{"formula": "monoclinic ordered Ga0.4Al0.6Sb", "sg": "Cm, #8", "case": "-4.5% biaxial strain in the (001) plane, other dimensions held", "xc": "PBE", "calculated smallest direct gap [eV]": 1.065}
{"formula": "tetragonal ordered SnTi0.5Zr0.5O3", "sg": "P4/mmm, #123", "xc": "r2SCAN", "calculated smallest direct gap [eV]": 1.936}
{"formula": "rhombohedral MoTiLi2O6", "sg": "R-3, #148", "case": "on the lattice of Li2ZrMoO6", "xc": "PBE", "calculated smallest direct gap [eV]": 1.677}
{"formula": "tetragonal NaLiO", "sg": "P4/nmm, #129", "xc": "r2SCAN+rVV10", "calculated smallest direct gap [eV]": 4.116}
{"formula": "monoclinic NbTaO5", "sg": "Pm, #6", "case": "at 8 GPa", "xc": "HSE06@PBE", "calculated smallest direct gap [eV]": 5.180}
{"formula": "Zn7S2Se5", "sg": "R3m", "case": "+2.25% uniaxial strain along [0001], other dimensions held", "xc": "LDA", "calculated smallest direct gap [eV]": 1.090}
{"formula": "rhombohedral Zn6SSe5", "sg": "R3, #146", "xc": "PBE0", "calculated smallest direct gap [eV]": 3.313}
{"formula": "tetragonal Sn2PbBaO6", "sg": "P4/mmm, #123", "case": "-1.6% biaxial strain in the (001) plane", "xc": "HSE06@PBE", "calculated smallest direct gap [eV]": 3.315}
{"formula": "trigonal In2Zn3S6", "sg": "P3m1, #156", "case": "+0.75% uniaxial strain along [1-100]", "expt.": "unstrained In2Zn3S6 (P3m1): band gap = 2.8 eV (optical absorption)", "xc": "HSE06", "calculated smallest direct gap [eV]": 0.840}
{"formula": "monoclinic Y4As3F3", "sg": "P2/m, #10", "xc": "PBE", "remark": "doubtful: the gap is so narrow that the bands may be crossed or inverted", "calculated smallest direct gap [eV]": 0.121}
{"formula": "orthorhombic GeSi2O6", "sg": "C222, #21", "case": "-2.4% biaxial strain in the (001) plane", "xc": "PBEsol", "calculated smallest direct gap [eV]": 4.588}
{"formula": "rhombohedral AsSbSeTe2", "sg": "R3m, #160", "xc": "LDA", "calculated smallest direct gap [eV]": 0.260}
{"formula": "hexagonal-diamond Ge", "sg": "P63/mmc", "xc": "r2SCAN", "remark": "doubtful: the gap is so narrow that the bands may be crossed or inverted", "calculated smallest direct gap [eV]": 0.100}
{"formula": "β-silicon nitride", "expt.": "Si3N4 (Fd-3m): band gap = 4.85 eV (powder, soft X-ray emission and absorption)", "xc": "PBE+D3", "calculated smallest direct gap [eV]": 4.401}
{"formula": "cubic RbBr (rubidium bromide)", "sg": "Pm-3m, #221", "case": "+4.5% shear strain between [001] and [110]", "expt.": "unstrained RbBr (rocksalt, Fm-3m): band gap = 7.4 eV", "xc": "HSE06@PBE", "calculated smallest direct gap [eV]": 5.816}
{"formula": "GeSiCS", "case": "sheet", "xc": "r2SCAN", "calculated smallest direct gap [eV]": 1.399}
{"formula": "InAlO3", "sg": "R32", "case": "-2.25% biaxial strain in the (11-20) plane", "xc": "HSE06@PBE", "calculated smallest direct gap [eV]": 4.302}
{"formula": "alpha-lithium oxide", "case": "+2.4% biaxial strain in the (110) plane", "xc": "PBE+D3", "calculated smallest direct gap [eV]": 4.931}
{"formula": "monoclinic GeSi2N4", "sg": "P21/m, #11", "case": "+1% biaxial strain in the (100) plane", "xc": "PBE", "calculated smallest direct gap [eV]": 3.471}
{"formula": "trigonal Mo2WS4Se2", "sg": "P3m1, #156", "xc": "rev-vdW-DF2", "calculated smallest direct gap [eV]": 0.954}
{"formula": "rhombohedral B6N5As", "sg": "R32, #155", "xc": "r2SCAN", "calculated smallest direct gap [eV]": 2.077}
{"formula": "hexagonal ordered ScGa0.5Al0.5O3", "sg": "P-6m2, #187", "case": "-1.2% uniaxial strain along [11-20]", "xc": "optB88-vdW", "calculated smallest direct gap [eV]": 3.441}
{"formula": "SrTiO3", "sg": "Amm2", "case": "+3% uniaxial strain along [001]", "expt.": "unstrained SrTiO3 (Pm-3m): smallest direct gap = 3.74 eV (photoelectrolysis quantum efficiency)", "xc": "GW (G0W0@LDA)", "calculated smallest direct gap [eV]": 4.603}
{"formula": "rhombohedral ordered YSc0.5Ga0.5N2", "sg": "R3m, #160", "xc": "HSE06", "calculated smallest direct gap [eV]": 2.401}